We ran DFT-HSE06 on YAgSe2 (space group #10) (using the YAgS2 cell parameters) and found that its computed minimum direct band gap is 2.267 eV. We ran DFT-r2SCAN on Y2RhSi2 (space group #127) and found that its computed band gap is 0.0 eV. When TaCo (space group #221) is calculated with TPSS (remark: not the ground state), the DOS within ~0.2 eV of E_F is 0.443 states/eV per atom, the Fermi velocity averaged over the Fermi surface is 4.236 10⁵ m/s, the spin polarisation in the vicinity of the Fermi level is 41.54 % and the maximum spin magnetic moment on a single atom is 1.551 μ_B. We ran revPBE0 on SiP (space group R-3m) (at 1.5 GPa) and found that its computed band gap is 1.4 eV. When SiP (Cmc21) at ambient pressure is measured, the band gap is 1.71 eV. When Hg4MgZnSeTe5 (space group Cm) is calculated with DFT-PBEsol, the atomic volume is 32 Å^3/atom. We ran DFT-PBEsol on Al3B3As4Sb2 (space group #156) (+0.75% equibiaxial strain in (0001)) (remark: doubtful: the k-mesh, or the interpolation on it, may be too coarse) and found that its atomic volume is 20 Å^3/atom. We ran DFT-r2SCAN on ordered Zn0.25Hg0.75S (space group #38) and found that its lowest zone-center optical phonon frequency (negative if imaginary) is 14.34 cm^-1. When TiCrNiAl (space group #216) (+2.4% axial strain in the [001] direction) is calculated with LAK, the maximum spin magnetic moment on a single atom is 3.737 μ_B.